With TM, we obtain for RuSi2Al6 (space group P-62m) a volume of 15.4 Å³ per atom. Calculations on Zn5S2Se3 (space group I-4m2) with HISS yield a theoretical smallest direct gap of 3.174 eV. In experiments on ZnS0.4Se0.6 (alloy, F-43m), the band gap is 2.83 eV (film, optical transmittance). With HSE06+BSE, we obtain for P2O3 (space group R3m) a binding energy of the lowest direct exciton of 1.594 eV, an energy of the lowest bright exciton of 4.066 eV and a refractive index at 589 nm with excitons of 1.834. Calculations on thallium lithium magnesium oxide (TlLiMg3O4) (space group Cm) with HISS yield a theoretical smallest direct gap of 4.567 eV. Calculations on calcium iron silicide (CaFe2Si2) (space group I4/mmm) (uniaxial strain ε = -2% along [100]) with PBEsol+SOC yield a magnetic moment of 0.57 μB per atom. Calculations on intermetallic LaCu2Zn2 (space group I4/mmm) (biaxially strained by +1% in the (110) plane) with r²SCAN yield a lowest optical phonon at the zone centre (negative if imaginary) of 87.83 cm⁻¹. With PBEsol+SOC, we obtain for SnGeMo2O8 (space group Imm2) (remark: not the ground state) a density of states within about 0.4 eV of the Fermi level of 0.283 states/eV per atom, a largest spin moment on one atom of 1.640 μB and a largest orbital moment on one atom, in size of 0.060 μB. With PET-OMAD-S+D3(BJ) (machine-learned potential), we obtain for scandium silver indium oxide (ScAg2InO4) (space group P-3m1) an elastic constant C44 of 2.96 GPa and a Poisson's ratio (Hill average) of 0.411. Calculations on barium calcium sulfide (BaCa2S3) (space group Immm) with GGA-PBEsol yield a volume of 25.6 Å³ per atom. With evGW@r²SCAN, we obtain for zirconium tin oxide (ZrSn3O8) (space group Pmmm) a theoretical band gap of 3.95 eV. Calculations on AgAlSeTe (space group Cc) with GGA-PBEsol yield an electron effective mass of 0.11 electron masses. With GGA-PBEsol, we obtain for cesium nitrite (CsNO2) (space group Amm2) an electron effective mass of 2.46 electron masses. With MACE-MPA-0+D3(BJ) (machine-learned potential), we obtain for cadmium zinc oxide (Cd3ZnO4) (space group P-43m) (biaxially strained by +1% in the (110) plane) a lowest optical phonon at the zone centre (negative if imaginary) of 68.82 cm⁻¹. With HSE06+D3, we obtain for BFCl2 (space group Cmcm) (at 3 GPa) a lowest optical phonon at the zone centre (negative if imaginary) of 50.20 cm⁻¹. Calculations on Ti2MoAl5 (space group Pmm2) with HSE yield a bulk modulus of 131 GPa. Calculations on Ag2ZrTeO6 (space group R3) with GGA-PBEsol (remark: without LO-TO splitting) yield a highest zone-center phonon of 630 cm⁻¹. With GGA-PBEsol, we obtain for In2S3 (space group Imm2) (+1% uniaxial strain along [100]) a lowest optical phonon at the zone centre (negative if imaginary) of 38.97 cm⁻¹. With r²SCAN, we obtain for cobalt silver telluride (CoAgTe4) (space group P2/m) a lattice constant a of 5.282 Å, a lattice constant b of 3.978 Å, a lattice constant c of 7.410 Å, a density of 7.227 g/cm³, a mean distance to the nearest neighbour of 2.601 Å and a β of the conventional cell of 91.75 °. Calculations on TaWN2 (space group P31m) with r²SCAN yield a formation energy of -0.70 eV per atom. With HISS, we obtain for Ba2IrZnN (space group P4/mmm) (+2% uniaxial strain along [110]) a lowest optical phonon at the zone centre (negative if imaginary) of 27.78 cm⁻¹. With PET-OMat-S (machine-learned potential), we obtain for intermetallic Y3Zn (space group P4/mmm) a shear modulus (Hill average) of 24.44 GPa, a Young's modulus (Hill average) of 61.68 GPa, an elastic constant C11 of 70.35 GPa, an elastic constant C12 of 32.82 GPa, an elastic constant C13 of 31.17 GPa and an elastic constant C33 of 59.48 GPa. Calculations on Ga2AlBN4 (space group P-42m) with LDA yield a volume of 9.6 Å³ per atom. Calculations on lithium indium gallium selenide (Li2InGaSe4) (space group I-42m) with LDA yield a hole mass (harmonic mean over directions) of 0.386 m_e. With GGA-PBEsol, we obtain for CsHF (space group C2/m) a static dielectric constant of 6.7.